Relaxed structures from a DFT study of Ir on Al's site in AlSb (F-43m)

They can include metastable forms and reference structures, such as a clean host or a free molecule. Learned potentials proposed many of the starting structures, and made any amorphous part.

A periodic cell (Al63IrSb64, charge +1, atomic moments summing to 0.6 μB), relaxed in r2SCAN+rVV10:
128
Lattice="-12.3163 0 12.3163 0 12.3163 12.3163 -12.3163 12.3163 0" pbc="T T T"
Al -9.241 9.268 0.029
Al -3.074 0.047 3.075
Al -3.074 6.136 3.073
Al -9.238 6.166 3.08
Al -6.144 9.217 3.085
Al -12.29 9.268 3.078
Al -9.186 12.288 3.132
Al -12.321 15.362 3.072
Sb -4.614 4.601 4.613
Sb -7.692 7.688 4.622
Sb -10.766 10.777 4.645
Sb -13.849 13.855 4.641
Al -3.09 9.216 6.137
Al -6.157 0.026 6.159
Al -6.159 6.138 6.156
Al -12.32 6.157 6.163
Al -15.382 9.247 6.173
Al -9.232 9.216 6.17
Al -12.309 12.313 6.182
Al -6.158 12.307 6.158
Al -15.39 15.409 6.174
Al -9.23 15.394 6.176
Sb -7.702 4.601 7.699
Sb -10.779 7.684 7.707
Sb -4.625 7.689 7.689
Sb -13.845 10.775 7.718
Sb -7.706 10.774 7.696
Sb -16.92 13.856 7.712
Sb -10.773 13.86 7.711
Sb -13.843 16.947 7.707
Al -9.243 0.047 9.241
Al -9.243 6.135 9.239
Al -15.392 6.162 9.241
Al -3.08 6.166 9.234
Al -12.312 9.225 9.247
Al -6.179 9.216 9.224
Al -9.243 12.307 9.242
Al -3.13 12.287 9.186
Al -18.458 15.407 9.242
Al -12.312 15.4 9.245
Al -6.17 15.392 9.236
Al -9.247 18.484 9.25
Al -18.461 9.249 9.252
Al -15.379 12.319 9.252
Sb -10.786 4.589 10.784
Sb -13.85 7.687 10.783
Sb -7.712 7.684 10.777
Sb -16.913 10.777 10.787
Sb -10.781 10.77 10.78
Sb -4.651 10.777 10.759
Sb -19.993 13.854 10.784
Sb -13.845 13.865 10.786
Sb -7.712 13.86 10.773
Sb -16.923 16.946 10.787
Sb -10.783 16.946 10.783
Sb -13.856 20.026 10.774
Ir -12.319 0.06 12.316
Al -12.317 6.144 12.316
Al -18.468 6.156 12.316
Al -6.163 6.158 12.316
Al -15.384 9.226 12.32
Al -9.249 9.226 12.313
Al -3.075 9.274 12.281
Al -18.451 12.313 12.323
Al -12.315 12.312 12.315
Al -6.182 12.314 12.309
Al -21.564 15.362 12.31
Al -15.386 15.399 12.319
Al -9.245 15.399 12.313
Al -3.071 15.362 12.322
Al -12.316 18.488 12.315
Sb -13.847 4.588 13.848
Sb -7.718 10.776 13.845
Sb -10.787 13.865 13.845
Sb -4.639 13.856 13.849
Sb -13.849 16.946 13.849
Sb -7.71 16.946 13.845
Sb -13.781 23.177 13.785
Sb -16.922 7.686 13.854
Sb -10.782 7.684 13.851
Sb -19.989 10.777 13.867
Sb -13.85 10.771 13.85
Sb -23.093 13.725 13.859
Sb -16.921 13.861 13.859
Sb -20.026 16.917 13.869
Sb -16.921 20.036 13.855
Sb -10.777 20.027 13.857
Al -9.236 6.165 15.398
Al -12.319 9.226 15.384
Al -6.168 9.252 15.382
Al -15.389 12.308 15.389
Al -9.252 12.319 15.379
Al -18.458 15.394 15.4
Al -12.319 15.4 15.387
Al -6.176 15.407 15.39
Al -15.383 18.483 15.385
Sb -13.853 7.684 16.921
Sb -16.933 10.775 16.927
Sb -10.786 10.776 16.915
Sb -13.859 13.861 16.921
Sb -7.711 13.854 16.921
Sb -23.08 16.914 16.925
Sb -10.788 16.947 16.924
Sb -16.929 16.956 16.933
Sb -20.008 20.027 16.939
Sb -13.857 20.033 16.926
Sb -16.923 23.087 16.928
Sb -19.996 13.874 16.954
Al -12.323 12.314 18.45
Al -12.313 6.159 18.47
Al -9.25 9.251 18.463
Al -15.397 15.393 18.462
Al -9.243 15.407 18.456
Al -18.472 18.484 18.477
Sb -13.872 10.777 19.982
Sb -16.951 13.871 19.997
Sb -10.784 13.857 19.993
Sb -13.868 16.918 20.025
Sb -20.014 16.957 20.023
Sb -23.093 20.037 20.028
Sb -16.934 20.021 20.017
Sb -20.022 23.087 20.025
Al -12.348 9.275 21.556
Al -12.313 15.364 21.559
Sb -13.854 13.729 23.09
Sb -16.922 16.918 23.081
Sb -20.022 20.032 23.093
Sb -23.166 23.179 23.168

A periodic cell (Al63IrSb64), relaxed in r2SCAN+rVV10:
128
Lattice="-12.3163 0 12.3163 0 12.3163 12.3163 -12.3163 12.3163 0" pbc="T T T"
Al -3.041 0.04 3.045
Al -12.295 9.313 3.047
Al -3.053 6.085 3.053
Al -6.131 9.192 3.079
Al -12.269 15.322 3.071
Al -9.113 12.274 3.206
Sb -4.616 4.594 4.614
Sb -7.692 7.678 4.624
Sb -13.841 13.854 4.64
Sb -10.748 10.762 4.66
Al -3.083 9.192 6.127
Al -6.158 0.019 6.158
Al -6.159 6.129 6.157
Al -15.389 9.249 6.157
Al -9.236 9.192 6.186
Al -12.302 12.308 6.176
Al -6.157 12.288 6.159
Al -15.388 15.394 6.169
Al -9.227 15.405 6.182
Sb -7.702 4.594 7.7
Sb -10.78 7.654 7.722
Sb -4.626 7.677 7.69
Sb -13.846 10.77 7.711
Sb -7.705 10.758 7.704
Sb -16.925 13.851 7.71
Sb -10.771 13.861 7.711
Sb -13.849 16.941 7.704
Al -3.201 12.275 9.113
Al -3.076 6.162 9.24
Al -18.477 9.249 9.245
Al -12.315 9.213 9.245
Al -6.188 9.191 9.234
Al -15.385 12.31 9.249
Al -9.241 12.304 9.241
Al -18.467 15.393 9.247
Al -12.312 15.403 9.247
Al -6.174 15.404 9.233
Al -9.274 0.039 9.272
Al -9.264 6.085 9.262
Sb -4.659 10.761 10.746
Sb -10.8 4.526 10.8
Sb -13.85 7.669 10.783
Sb -7.724 7.654 10.777
Sb -16.923 10.77 10.788
Sb -10.779 10.76 10.779
Sb -19.998 13.851 10.793
Sb -13.85 13.859 10.784
Sb -7.71 13.86 10.771
Sb -16.929 16.94 10.783
Sb -10.779 16.958 10.779
Sb -13.861 20.037 10.77
Ir -12.317 0.238 12.316
Al -12.316 6.11 12.317
Al -15.388 9.213 12.317
Al -9.244 9.214 12.315
Al -21.592 9.316 12.339
Al -3.039 9.319 12.292
Al -18.459 12.309 12.331
Al -12.316 12.306 12.316
Al -6.174 12.307 12.302
Al -3.059 15.315 12.272
Al -15.387 15.403 12.322
Al -9.246 15.402 12.31
Al -18.465 18.478 12.325
Al -12.317 18.505 12.316
Al -21.572 15.316 12.363
Sb -13.719 23.245 13.73
Sb -13.831 4.526 13.834
Sb -7.709 10.769 13.845
Sb -4.635 13.849 13.84
Sb -10.782 13.859 13.848
Sb -7.704 16.94 13.849
Sb -16.908 20.064 13.84
Sb -16.91 7.654 13.854
Sb -10.781 7.67 13.85
Sb -19.976 10.763 13.885
Sb -13.853 10.76 13.853
Sb -16.922 13.861 13.862
Sb -20.017 16.919 13.864
Sb -13.853 16.959 13.853
Sb -10.773 20.037 13.861
Sb -23.007 13.652 13.953
Al -12.317 9.213 15.388
Al -6.153 9.252 15.39
Al -15.391 12.304 15.391
Al -9.247 12.309 15.384
Al -18.453 15.405 15.405
Al -12.321 15.402 15.385
Al -6.166 15.392 15.384
Al -21.544 18.473 15.404
Al -15.384 18.513 15.386
Al -9.242 18.479 15.39
Sb -13.854 7.655 16.909
Sb -16.93 10.759 16.926
Sb -10.785 10.768 16.922
Sb -13.86 13.859 16.921
Sb -7.708 13.851 16.922
Sb -23.081 16.923 16.936
Sb -10.784 16.94 16.927
Sb -16.922 16.973 16.927
Sb -20.01 20.032 16.937
Sb -13.841 20.06 16.913
Sb -16.911 23.11 16.915
Sb -19.956 13.887 16.993
Al -9.241 9.251 18.478
Al -12.329 12.307 18.457
Al -15.4 15.403 18.456
Al -9.246 15.393 18.463
Al -24.623 18.479 18.484
Al -18.472 18.492 18.477
Al -12.327 18.476 18.465
Sb -13.887 10.761 19.971
Sb -16.99 13.886 19.959
Sb -10.791 13.851 19.994
Sb -13.862 16.921 20.016
Sb -20.021 16.973 20.028
Sb -16.935 20.03 20.016
Sb -23.107 20.063 20.04
Sb -20.033 23.109 20.037
Al -15.401 18.468 21.547
Al -12.34 9.317 21.588
Al -12.36 15.321 21.564
Al -21.563 18.513 21.566
Sb -13.94 13.661 22.996
Sb -16.928 16.919 23.089
Sb -20.039 20.062 23.111
Sb -23.226 23.246 23.223
Al -18.482 18.476 24.623

A periodic cell (Al63IrSb64, charge +2), relaxed in r2SCAN+rVV10:
128
Lattice="-12.3163 0 12.3163 0 12.3163 12.3163 -12.3163 12.3163 0" pbc="T T T"
Al -6.15 6.16 0.013
Al -9.228 9.229 0.042
Al -3.082 3.08 0.054
Al -3.09 0.04 3.089
Al -6.17 3.099 3.092
Al -0.051 3.08 3.081
Al -9.228 6.162 3.09
Al -3.092 6.176 3.095
Al -12.278 9.23 3.089
Al -6.146 9.237 3.092
Al -9.233 12.266 3.083
Sb -4.618 4.624 4.626
Sb -7.695 7.708 4.621
Sb -10.784 10.78 4.641
Sb -13.859 13.853 4.639
Al -9.227 3.099 6.148
Al -3.089 9.236 6.149
Al -6.158 0.02 6.157
Al -3.085 3.094 6.174
Al -12.306 6.159 6.167
Al -6.156 6.169 6.161
Al -0.012 6.156 6.152
Al -15.391 9.24 6.17
Al -9.227 9.238 6.168
Al -12.32 12.318 6.183
Al -6.157 12.313 6.158
Al -9.245 15.386 6.165
Sb -7.691 4.624 7.698
Sb -10.78 7.709 7.7
Sb -4.616 7.706 7.7
Sb -13.856 10.774 7.71
Sb -7.7 10.792 7.701
Sb -16.926 13.851 7.704
Sb -10.778 13.857 7.71
Sb -13.846 16.936 7.706
Al -9.226 0.039 9.226
Al -12.265 3.081 9.235
Al -6.142 3.094 9.229
Al -15.384 6.162 9.249
Al -9.224 6.176 9.224
Al -3.085 6.156 9.229
Al -18.461 9.239 9.241
Al -12.311 9.246 9.247
Al -6.169 9.236 9.226
Al -0.039 9.229 9.228
Al -15.386 12.319 9.247
Al -9.242 12.319 9.246
Al -3.082 12.264 9.235
Al -12.317 15.391 9.245
Al -6.163 15.387 9.246
Al -9.238 18.462 9.238
Sb -10.774 4.642 10.775
Sb -13.855 7.711 10.779
Sb -7.698 7.707 10.781
Sb -16.922 10.775 10.776
Sb -10.778 10.787 10.783
Sb -4.643 10.778 10.784
Sb -19.992 13.853 10.772
Sb -13.849 13.856 10.783
Sb -7.708 13.861 10.781
Sb -16.925 16.937 10.783
Sb -10.771 16.926 10.776
Sb -13.849 19.997 10.782
Al -9.234 3.081 12.265
Al -12.316 6.18 12.316
Al -6.162 6.155 12.303
Al -15.386 9.247 12.323
Al -9.244 9.245 12.312
Al -3.089 9.229 12.275
Al -18.449 12.318 12.313
Al -12.311 12.324 12.321
Al -6.184 12.317 12.321
Al -15.388 15.392 12.315
Al -9.238 15.398 12.324
Al -12.315 18.45 12.316
Ir -12.316 24.629 12.316
Sb -19.99 10.779 13.849
Sb -23.151 13.791 13.795
Sb -13.8 23.147 13.798
Sb -13.858 4.643 13.859
Sb -16.931 7.709 13.854
Sb -10.777 7.709 13.854
Sb -13.847 10.785 13.854
Sb -7.709 10.774 13.859
Sb -16.921 13.856 13.854
Sb -10.774 13.863 13.857
Sb -4.642 13.854 13.862
Sb -20.028 16.919 13.86
Sb -13.854 16.926 13.858
Sb -7.7 16.946 13.854
Sb -16.931 20.017 13.866
Sb -10.783 19.997 13.852
Al -9.247 6.161 15.383
Al -12.317 9.244 15.389
Al -6.169 9.238 15.391
Al -15.385 12.318 15.391
Al -9.243 12.32 15.389
Al -18.468 15.386 15.386
Al -12.309 15.398 15.394
Al -15.393 18.462 15.391
Sb -13.85 7.708 16.934
Sb -16.929 10.791 16.933
Sb -10.771 10.774 16.924
Sb -20.027 13.864 16.922
Sb -13.849 13.859 16.924
Sb -7.705 13.856 16.93
Sb -23.086 16.918 16.919
Sb -16.935 16.925 16.936
Sb -10.78 16.946 16.933
Sb -20.013 20.001 16.933
Sb -13.868 20.017 16.931
Sb -16.931 23.08 16.93
Al -12.31 12.317 18.449
Al -9.239 9.237 18.462
Al -15.386 15.386 18.47
Al -18.471 18.467 18.473
Sb -13.846 10.78 19.991
Sb -16.921 13.863 20.029
Sb -10.772 13.854 19.994
Sb -20.008 16.928 20.01
Sb -13.862 16.919 20.029
Sb -23.081 20.016 20.017
Sb -16.932 20.002 20.015
Sb -20.016 23.078 20.017
Sb -16.919 16.919 23.089
Sb -20.017 20.017 23.082
Sb -13.796 13.792 23.153
Sb -23.149 23.149 23.15

A periodic cell (Al63IrSb64, charge -2, atomic moments summing to 1.2 μB), relaxed in r2SCAN+rVV10:
128
Lattice="-12.3163 0 12.3163 0 12.3163 12.3163 -12.3163 12.3163 0" pbc="T T T"
Al -9.191 12.32 3.127
Sb -4.617 4.607 4.614
Sb -7.701 7.691 4.617
Sb -10.773 10.766 4.614
Sb -13.857 13.854 4.609
Al -12.311 12.316 6.142
Al -6.16 0.005 6.157
Al -6.161 6.146 6.156
Al -15.398 9.242 6.153
Al -9.251 9.228 6.161
Al -6.157 12.316 6.159
Al -15.383 15.388 6.156
Sb -7.703 4.607 7.701
Sb -10.778 7.676 7.708
Sb -4.623 7.692 7.693
Sb -13.848 10.779 7.699
Sb -7.7 10.768 7.697
Sb -16.935 13.862 7.705
Sb -10.78 13.861 7.696
Sb -13.857 16.949 7.7
Al -12.321 9.222 9.238
Al -6.163 9.228 9.248
Al -15.395 12.312 9.241
Al -9.236 12.318 9.235
Al -12.312 15.408 9.237
Al -9.264 6.113 9.262
Al -18.482 15.388 9.256
Al -15.382 18.497 9.252
Sb -10.789 4.552 10.792
Sb -13.854 7.675 10.779
Sb -7.709 7.676 10.775
Sb -16.936 10.777 10.786
Sb -10.777 10.768 10.776
Sb -4.615 10.765 10.769
Sb -20.029 13.854 10.782
Sb -13.856 13.866 10.779
Sb -7.696 13.861 10.779
Sb -16.934 16.948 10.778
Sb -10.78 16.957 10.779
Sb -13.856 20.058 10.776
Ir -12.317 0.22 12.316
Al -12.317 6.113 12.317
Al -15.395 9.221 12.312
Al -9.238 9.223 12.32
Al -18.493 12.314 12.323
Al -12.318 12.313 12.315
Al -6.142 12.314 12.309
Al -15.397 15.407 12.323
Al -9.238 15.408 12.31
Al -18.463 18.488 12.335
Al -12.318 18.517 12.315
Al -21.576 15.339 12.379
Al -15.338 21.629 12.361
Sb -13.733 23.238 13.741
Sb -13.841 4.552 13.844
Sb -7.698 10.777 13.847
Sb -16.918 20.046 13.848
Sb -16.925 7.675 13.856
Sb -10.78 7.677 13.853
Sb -20.02 10.765 13.862
Sb -13.857 10.768 13.856
Sb -23.051 13.754 13.906
Sb -16.94 13.86 13.854
Sb -10.78 13.865 13.852
Sb -4.606 13.852 13.852
Sb -20.007 16.939 13.851
Sb -7.699 16.948 13.853
Sb -13.854 16.957 13.852
Sb -10.78 20.059 13.853
Al -12.364 21.624 15.344
Al -15.37 6.112 15.37
Al -18.473 9.227 15.383
Al -12.312 9.223 15.394
Al -15.399 12.317 15.396
Al -9.24 12.312 15.39
Al -24.575 15.34 15.38
Al -18.474 15.404 15.404
Al -12.321 15.409 15.393
Al -6.153 15.388 15.375
Al -21.545 18.464 15.405
Al -15.397 18.5 15.397
Al -9.257 18.495 15.375
Al -18.467 21.56 15.398
Al -15.349 24.601 15.35
Sb -13.857 7.676 16.923
Sb -16.936 10.767 16.933
Sb -10.785 10.778 16.934
Sb -13.854 13.861 16.933
Sb -7.702 13.863 16.926
Sb -23.098 16.938 16.943
Sb -10.778 16.948 16.933
Sb -16.928 16.95 16.931
Sb -20.014 20.025 16.934
Sb -13.849 20.041 16.923
Sb -16.927 23.11 16.928
Sb -19.983 13.864 16.966
Al -15.385 9.228 18.468
Al -9.235 9.243 18.48
Al -12.323 12.316 18.489
Al -21.546 15.404 18.476
Al -15.401 15.402 18.475
Al -9.253 15.387 18.476
Al -24.615 18.486 18.486
Al -18.473 18.483 18.476
Al -12.337 18.484 18.465
Sb -13.862 10.765 20.015
Sb -16.962 13.862 19.986
Sb -10.777 13.852 20.024
Sb -13.848 16.933 20.008
Sb -20.018 16.95 20.021
Sb -23.101 20.044 20.029
Sb -16.932 20.024 20.017
Sb -20.022 23.11 20.021
Al -15.439 12.319 21.508
Al -18.473 15.402 21.547
Al -15.403 18.458 21.545
Al -12.371 15.339 21.572
Al -21.552 18.499 21.552
Al -24.587 21.627 21.607
Al -18.481 21.559 21.551
Al -21.6 24.6 21.6
Sb -13.898 13.76 23.044
Sb -16.938 16.931 23.1
Sb -20.026 20.041 23.099
Sb -23.211 23.236 23.215
Al -15.371 15.337 24.575
Al -18.483 18.483 24.612
Al -21.606 21.624 24.585

A periodic cell (Al63IrSb64, charge -1, atomic moments summing to 0.6 μB), relaxed in r2SCAN+rVV10 with forces of up to 0.19 eV/Å left:
128
Lattice="-12.3163 0 12.3163 0 12.3163 12.3163 -12.3163 12.3163 0" pbc="T T T"
Al -12.293 9.305 3.026
Al -15.342 12.323 3.035
Al -3.058 6.117 3.059
Al -6.154 9.216 3.073
Al -9.179 12.316 3.139
Sb -4.612 4.6 4.613
Sb -7.695 7.678 4.62
Sb -10.751 10.767 4.637
Sb -13.838 13.859 4.615
Al -15.391 9.258 6.145
Al -6.157 6.136 6.157
Al -9.236 9.21 6.171
Al -3.073 9.215 6.152
Al -12.303 12.319 6.154
Al -6.16 12.302 6.155
Al -15.388 15.379 6.156
Sb -7.702 4.598 7.701
Sb -10.776 7.671 7.713
Sb -4.619 7.678 7.695
Sb -13.843 10.78 7.7
Sb -7.691 10.754 7.699
Sb -16.938 13.851 7.704
Sb -10.763 13.856 7.699
Sb -13.853 16.927 7.697
Al -12.318 9.225 9.24
Al -6.158 9.215 9.244
Al -18.488 9.255 9.242
Al -15.394 12.312 9.243
Al -9.228 12.308 9.233
Al -12.306 15.397 9.239
Al -15.392 18.466 9.242
Al -9.254 6.112 9.26
Al -18.491 15.373 9.253
Sb -10.795 4.56 10.797
Sb -13.855 7.681 10.779
Sb -7.705 7.673 10.777
Sb -16.937 10.78 10.792
Sb -10.772 10.767 10.773
Sb -4.618 10.777 10.755
Sb -20.04 13.839 10.792
Sb -13.851 13.857 10.78
Sb -7.692 13.856 10.765
Sb -16.941 16.926 10.779
Sb -10.774 16.947 10.776
Sb -13.85 20.023 10.764
Ir -12.322 0.187 12.275
Al -12.319 6.132 12.319
Al -15.398 9.224 12.316
Al -9.237 9.225 12.318
Al -3.002 9.321 12.301
Al -18.488 12.314 12.333
Al -12.316 12.307 12.316
Al -6.145 12.32 12.305
Al -15.398 15.393 12.324
Al -9.236 15.396 12.306
Al -18.462 18.482 12.329
Al -12.315 18.492 12.316
Al -21.606 15.322 12.372
Sb -13.705 23.258 13.738
Sb -13.84 4.564 13.843
Sb -7.695 10.781 13.84
Sb -10.778 13.856 13.85
Sb -4.602 13.856 13.841
Sb -16.894 20.067 13.828
Sb -16.925 7.674 13.858
Sb -10.778 7.681 13.854
Sb -20.014 10.762 13.872
Sb -13.86 10.765 13.857
Sb -23.111 13.722 13.935
Sb -16.939 13.855 13.868
Sb -20.028 16.925 13.853
Sb -13.857 16.944 13.852
Sb -7.694 16.926 13.851
Sb -10.762 20.015 13.856
Al -12.317 9.224 15.395
Al -6.14 9.258 15.389
Al -15.404 12.305 15.4
Al -9.24 12.312 15.39
Al -24.585 15.374 15.396
Al -18.469 15.414 15.4
Al -12.325 15.394 15.392
Al -6.149 15.379 15.383
Al -21.543 18.481 15.407
Al -15.387 18.509 15.383
Al -9.238 18.461 15.393
Sb -13.857 7.672 16.925
Sb -16.937 10.753 16.936
Sb -10.789 10.779 16.933
Sb -13.868 13.855 16.931
Sb -7.698 13.851 16.932
Sb -10.779 16.922 16.939
Sb -23.087 16.953 16.948
Sb -16.929 16.969 16.922
Sb -20.007 20.041 16.932
Sb -13.834 20.058 16.902
Sb -16.91 23.118 16.912
Sb -19.985 13.883 16.966
Al -9.241 9.252 18.485
Al -12.332 12.315 18.48
Al -21.549 15.418 18.485
Al -15.402 15.414 18.46
Al -9.249 15.372 18.485
Al -24.624 18.484 18.489
Al -18.478 18.494 18.475
Al -12.322 18.483 18.46
Al -18.475 24.624 18.475
Sb -13.866 10.762 20.009
Sb -10.794 13.841 20.032
Sb -16.97 13.883 19.976
Sb -13.86 16.939 20.013
Sb -20.021 16.963 20.024
Sb -23.107 20.041 20.027
Sb -16.939 20.043 20.006
Sb -20.035 23.111 20.032
Al -15.45 12.32 21.481
Al -18.48 15.418 21.55
Al -15.41 18.486 21.542
Al -12.364 15.347 21.579
Al -21.559 18.509 21.56
Al -24.611 21.603 21.587
Al -21.613 24.601 21.607
Sb -13.945 13.771 23.069
Sb -16.949 16.959 23.088
Sb -20.028 20.042 23.108
Sb -23.208 23.167 23.217
Al -15.396 15.383 24.585
Al -18.489 18.487 24.623
Al -21.588 21.598 24.618

A periodic cell (Al63IrSb64, charge +1, atomic moments summing to 0.6 μB), relaxed in r2SCAN+rVV10:
128
Lattice="-12.3163 0 12.3163 0 12.3163 12.3163 -12.3163 12.3163 0" pbc="T T T"
Al -6.16 6.159 0.003
Al -9.249 9.268 0.034
Al -3.066 0.029 3.068
Al -3.076 6.137 3.077
Al -9.234 6.16 3.079
Al -6.144 9.216 3.083
Al -12.291 9.253 3.082
Al -9.205 12.287 3.111
Al -12.322 15.372 3.074
Sb -4.618 4.604 4.617
Sb -7.695 7.689 4.621
Sb -10.77 10.777 4.64
Sb -13.846 13.85 4.632
Al -3.085 9.217 6.141
Al -6.158 0.015 6.16
Al -6.159 6.143 6.156
Al -12.314 6.157 6.156
Al -0.001 6.159 6.161
Al -15.391 9.249 6.165
Al -9.234 9.218 6.169
Al -12.31 12.315 6.179
Al -6.159 12.295 6.157
Al -15.392 15.398 6.167
Al -9.235 15.396 6.173
Sb -7.699 4.604 7.698
Sb -10.78 7.684 7.705
Sb -4.626 7.691 7.69
Sb -13.85 10.774 7.713
Sb -7.705 10.771 7.7
Sb -16.924 13.851 7.706
Sb -10.775 13.86 7.711
Sb -13.852 16.94 7.704
Al -9.249 0.042 9.249
Al -9.239 6.14 9.238
Al -3.083 6.164 9.231
Al -12.315 9.227 9.245
Al -6.172 9.22 9.23
Al -18.472 9.251 9.245
Al -0.035 9.267 9.245
Al -15.383 12.319 9.25
Al -9.243 12.309 9.242
Al -3.111 12.286 9.203
Al -18.461 15.401 9.237
Al -12.313 15.403 9.244
Al -6.171 15.394 9.236
Sb -10.781 4.6 10.782
Sb -13.854 7.684 10.779
Sb -7.706 7.685 10.778
Sb -16.92 10.775 10.783
Sb -10.779 10.769 10.78
Sb -4.641 10.777 10.768
Sb -19.994 13.856 10.784
Sb -13.848 13.865 10.784
Sb -7.711 13.858 10.774
Sb -16.927 16.943 10.781
Sb -10.779 16.948 10.778
Sb -13.859 20.021 10.775
Ir -12.333 0.051 12.334
Al -12.315 6.147 12.317
Al -6.156 6.16 12.313
Al -15.386 9.227 12.318
Al -9.245 9.226 12.315
Al -3.083 9.253 12.287
Al -18.454 12.315 12.322
Al -12.314 12.314 12.315
Al -6.179 12.314 12.31
Al -21.546 15.385 12.307
Al -15.388 15.403 12.318
Al -9.245 15.401 12.311
Al -3.069 15.369 12.324
Al -12.317 18.485 12.315
Sb -13.848 4.597 13.85
Sb -23.094 13.772 13.826
Sb -4.631 13.848 13.847
Sb -10.783 13.864 13.848
Sb -7.704 16.937 13.849
Sb -13.788 23.141 13.785
Sb -16.924 7.683 13.853
Sb -10.776 7.683 13.855
Sb -19.99 10.777 13.866
Sb -13.85 10.771 13.851
Sb -7.711 10.773 13.85
Sb -16.921 13.86 13.857
Sb -20.01 16.928 13.869
Sb -13.854 16.948 13.853
Sb -16.93 20.031 13.858
Sb -10.778 20.021 13.859
Al -12.317 9.227 15.387
Al -6.161 9.25 15.391
Al -15.389 12.309 15.388
Al -9.249 12.318 15.382
Al -18.459 15.394 15.398
Al -12.32 15.401 15.386
Al -6.167 15.397 15.391
Al -21.549 18.476 15.4
Al -15.391 18.486 15.391
Sb -13.853 7.683 16.925
Sb -16.93 10.772 16.927
Sb -10.781 10.774 16.92
Sb -7.704 13.849 16.924
Sb -20.003 13.869 16.947
Sb -13.858 13.858 16.921
Sb -23.083 16.922 16.931
Sb -16.933 16.95 16.934
Sb -10.782 16.939 16.925
Sb -20.012 20.026 16.938
Sb -13.859 20.031 16.931
Sb -16.923 23.097 16.926
Al -9.243 9.251 18.473
Al -12.321 12.315 18.453
Al -15.398 15.393 18.46
Al -9.236 15.399 18.459
Al -18.473 18.486 18.476
Sb -13.867 10.777 19.987
Sb -16.949 13.867 20.001
Sb -10.783 13.855 19.993
Sb -13.869 16.926 20.012
Sb -20.015 16.952 20.018
Sb -23.095 20.038 20.028
Sb -16.937 20.025 20.017
Sb -20.028 23.1 20.029
Al -12.305 15.384 21.546
Al -21.558 18.489 21.56
Al -15.398 18.474 21.554
Sb -13.823 13.769 23.092
Sb -16.93 16.919 23.087
Sb -20.028 20.04 23.097
Sb -23.178 23.186 23.174

A periodic cell (Al26IrSb27, charge +2), relaxed in HSE06:
54
Lattice="9.2372 0 -9.2372 0 9.2372 -9.2372 9.2372 9.2372 0" pbc="T T T"
Sb 10.683 10.7 -17.033
Sb 16.954 16.974 -16.954
Sb 13.844 13.837 -16.928
Sb 13.855 10.791 -13.856
Sb 10.781 13.838 -13.867
Sb 13.854 16.907 -13.857
Sb 10.78 7.715 -13.839
Sb 7.704 10.778 -13.825
Sb 16.928 13.842 -13.846
Al 6.175 6.16 -12.299
Al 9.242 9.236 -12.295
Al 12.309 12.306 -12.312
Sb 10.775 4.654 -10.776
Sb 7.7 7.702 -10.775
Sb 13.84 7.713 -10.777
Sb 4.653 10.778 -10.769
Sb 10.777 10.783 -10.777
Sb 7.707 13.848 -10.768
Sb 13.865 13.84 -10.785
Sb 10.762 16.975 -10.753
Sb 17.022 10.711 -10.685
Al 6.158 3.087 -9.161
Al 3.107 6.149 -9.173
Al 9.236 6.179 -9.236
Al 6.18 9.236 -9.231
Al 12.295 9.235 -9.241
Al 9.238 12.303 -9.236
Ir 9.231 18.393 -9.243
Sb 7.699 4.652 -7.695
Sb 4.637 7.715 -7.691
Sb 10.776 7.7 -7.698
Sb 7.698 10.784 -7.696
Sb 13.823 10.775 -7.701
Sb 10.77 13.847 -7.703
Al 3.08 3.099 -6.154
Al 9.173 3.08 -6.165
Al 12.299 6.154 -6.175
Al 3.076 9.215 -6.161
Al 9.232 9.234 -6.177
Al 6.164 12.307 -6.162
Al 6.133 0.08 -6.129
Al 0.058 6.15 -6.132
Al 6.148 6.165 -6.141
Sb 4.619 4.623 -4.618
Sb 7.698 7.713 -4.628
Sb 10.772 10.774 -4.647
Al 3.11 0.081 -3.102
Al 0.07 3.086 -3.076
Al 6.159 3.101 -3.08
Al 9.189 6.147 -3.101
Al 3.093 6.165 -3.091
Al 6.158 9.216 -3.076
Al 3.075 3.083 -0.072
Al 6.133 6.147 -0.056

A periodic cell (Al26IrSb27), relaxed in HSE06:
54
Lattice="9.2372 0 -9.2372 0 9.2372 -9.2372 9.2372 9.2372 0" pbc="T T T"
Sb 17.069 17.098 -17.074
Sb 13.869 13.889 -16.947
Sb 10.873 10.585 -16.823
Al 9.25 6.236 -15.423
Al 9.297 12.257 -15.392
Al 15.408 12.35 -15.408
Sb 13.854 10.849 -13.855
Sb 16.95 13.885 -13.865
Sb 13.857 16.968 -13.854
Sb 10.797 7.68 -13.81
Sb 7.72 10.783 -13.831
Sb 10.769 13.891 -13.84
Al 6.156 6.166 -12.316
Al 9.246 9.226 -12.293
Al 6.172 12.322 -12.3
Al 12.304 12.351 -12.3
Sb 16.847 10.543 -10.879
Sb 10.755 4.522 -10.755
Sb 7.711 7.677 -10.761
Sb 13.809 7.673 -10.801
Sb 4.639 10.781 -10.753
Sb 10.771 10.798 -10.77
Sb 7.696 13.894 -10.78
Sb 13.85 13.883 -10.756
Sb 10.632 17.097 -10.648
Al 15.414 12.237 -9.285
Ir 9.245 0.258 -9.23
Al 9.238 6.102 -9.236
Al 3.044 6.236 -9.221
Al 15.424 6.234 -9.249
Al 6.179 9.226 -9.226
Al 12.296 9.224 -9.249
Al 3.071 12.25 -9.177
Al 9.235 12.35 -9.239
Sb 7.721 4.522 -7.716
Sb 4.662 7.678 -7.677
Sb 10.764 7.677 -7.71
Sb 7.703 10.799 -7.704
Sb 13.833 10.777 -7.716
Sb 10.774 13.89 -7.696
Al 6.191 0.059 -6.185
Al 6.184 6.075 -6.189
Al 12.321 6.169 -6.154
Al 9.225 9.224 -6.18
Al 12.302 12.322 -6.173
Al 3.19 9.178 -6.046
Sb 7.673 7.673 -4.665
Sb 4.618 4.592 -4.619
Sb 10.757 10.777 -4.644
Al 6.04 9.169 -3.198
Al 3.047 6.075 -3.052
Al 9.227 6.231 -3.055
Al 9.187 12.243 -3.071
Al 3.05 0.059 -3.048
